DFT results

With PBEsol, we obtain for rhombohedral lanthanum aluminate (at 6 GPa) a static dielectric constant ε_0 of 24.1. Measurements on LaAlO3 (R-3c) at ambient pressure find a static permittivity of 24 (single crystal, 300 K, at 10 GHz).

With PBE, we obtain for HfSi3C2Ge2 in P3m1 (on the lattice of PbSi3C2Ge2) an electronic density of states near the Fermi level (within about 0.2 eV) of 0.353 states/eV per atom.

With r2SCAN, we obtain for Hg2ZnTe3 in C2 (+2% biaxial strain in the (100) plane) an E_strained − E_unstrained of 1.908 meV atom⁻¹ and an avg. in-plane stress (+ = tension) of 0.480 GPa.

Calculations on Si6C5Ge in Cm (+0.5% biaxial strain in the (001) plane) with PBE yield a maximum first-shell C–neighbour separation r_max of 2.033 Å and a strain component in the direction normal to (001) of -0.142 %.

Calculations on GaAl4P3As2 in Imm2 (+3% biaxial strain in the (001) plane) with PBE yield a maximum first-shell P–neighbour separation r_max of 2.433 Å and a strain component in the direction normal to (001) of -2.892 %.

Calculations on Al4Sb3Bi in Pmm2 with MACE-MPA-0 (machine-learned potential) yield a formation energy per atom of -0.10 eV/atom.

Calculations on HfCu2Al in P4mm (on the lattice of TiCu2Al) with PBE yield a mean distance to the closest neighbouring atom of 2.541 Å and a mean bond length between the Hf site and its 14 nearest neighbours of 2.900 Å.

With HSE03, we obtain for a 2D slab of Bi2InSbTe6 (+0.5% biaxial strain in its plane) (remark: doubtful) an ionization energy of 5.52 eV.

Calculations on RbKAu6S4 in Cm with HSE06@PBE yield a calculated band gap E_g of 2.10 eV.

With SCAN, we obtain for BaPtF6 (barium hexafluoroplatinate) in R-3 a formation energy per atom of -2.64 eV/atom.

With PBE, we obtain for WTaSe3Te in P3m1 (-2.4% biaxial strain in the (0001) plane) a calculated band gap E_g of 0.00 eV.

Calculations on Ge2Ga2O5 in P-3m1 with HSE06@PBE yield a calculated band gap E_g of 1.52 eV.

Calculations on Sr10Ge3Si3 in F222 (+3% biaxial strain in the (100) plane, other dimensions held) with PBEsol yield a mean distance to the closest neighbouring atom of 3.119 Å, a shortest Sr–neighbor distance in the first coordination shell of 3.254 Å and a maximum first-shell Sr–neighbour separation r_max of 3.522 Å.

Calculations on PtNiAl2 in Pmn21 (-2% biaxial strain in the (100) plane) with PBE yield an electronic density of states near the Fermi level (within about 0.2 eV) of 0.338 states/eV per atom, an E_strained − E_unstrained of 7.159 meV atom⁻¹ and an avg. in-plane stress (+ = tension) of -4.395 GPa.

Calculations on tetragonal BaTiO3 in P4mm (-0.5% biaxial strain in the (100) plane) with r2SCAN+SOC yield a calculated minimum direct band gap of 2.642 eV. In experiments on unstrained BaTiO3 (tetragonal, P4mm), the smallest direct gap is 3.05 eV (single crystal, 298 K, from k^2 extrapolation, optical absorption edge).

Calculations on K (potassium) in R-3m with PBEsol yield a cell volume per atom of 71.1 Å^3/atom. When K (Im-3m) is measured, the volume is 72.23 Å³/atom (78 K, diffraction).

With r2SCAN, we obtain for Cd2Sn6SSe5Te2 in Pm (on the lattice of Sn6Ge2SSe5Te2) an average electron effective mass of 0.34 m_e.

With PBEsol, we obtain for TaW2SiGe5 in Cm a calculated band gap E_g of 0.00 eV.

With MACE-MPA-0 (machine-learned potential), we obtain for HfTi2SiO8 in C2/m (+2% biaxial strain in the (001) plane) a cell volume per atom of 10.6 Å^3/atom.

Calculations on ZnSiN2 (zinc silicon nitride) in R3m (at 3 GPa) with PBE+D3 yield a calculated minimum direct band gap of 0.811 eV.

With PBEsol, we obtain for Mn3Co4 in R-3m an electronic density of states near the Fermi level (within about 0.2 eV) of 1.570 states/eV per atom.

Calculations on NiSnSe in P213 (on the lattice of PtSnSe) with PBE yield an electronic density of states near the Fermi level (within about 0.4 eV) of 0.501 states/eV per atom.

Calculations on AuAlAsI in R3m (+1.6% biaxial strain in the (0001) plane) with PBE yield a strain component in the direction normal to (0001) of -1.052 %.

With PBEsol, we obtain for Pb3S2Se in I4/mmm (+0.8% biaxial strain in the (001) plane) a reciprocal of the direction-averaged inverse hole effective mass of 0.142 m_e.

Calculations on GeO2 (germanium dioxide) in I41/amd (on the lattice of TiO2) with PBEsol (remark: without LO-TO splitting) yield a maximum zone-center phonon frequency (no LO-TO splitting) of 738 cm⁻¹. Experimentally, unstrained GeO2 (rutile-type, P42/mnm) has a highest zone-centre phonon of 873 cm⁻¹ (300 K, micro-Raman spectroscopy).

With PBEsol, we obtain for Cs2Tl2Br3Cl3 in Fmm2 (+0.8% uniaxial strain along [010]) a calculated band gap E_g of 0.43 eV.

Calculations on LaCu2 in P6/mmm with PW91 yield an electronic density of states near the Fermi level (within about 0.2 eV) of 0.646 states/eV per atom.

Calculations on Ti3Hf2C2N3 in Imm2 with MACE-MPA-0 (machine-learned potential) yield a lowest zone-center optical phonon frequency (negative if imaginary) of 116.1 cm⁻¹.

Calculations on tetragonal rutile tin dioxide (+2% biaxial strain in the (001) plane, other dimensions held) with HSE06@PBE yield a calculated band gap E_g of 1.99 eV. In experiments on unstrained SnO2 (rutile, P42/mnm), the band gap is 3.54 eV (298 K, direct).

Calculations on HfZr2Ti3N6 in P3m1 with MS2 yield an electronic density of states near the Fermi level (within about 0.4 eV) of 0.374 states/eV per atom.

Calculations on trigonal tellurium in P3121 (-1.5% biaxial strain in the (0001) plane) with LDA yield a cell volume per atom of 30.8 Å^3/atom. In the lab, unstrained Te (P3121) shows a volume of 34.00 Å³/atom (diffraction).

With PBE, we obtain for MnCuCd2 in P4/mmm (-2.4% biaxial strain in the (001) plane) a cell volume per atom of 17.2 Å^3/atom.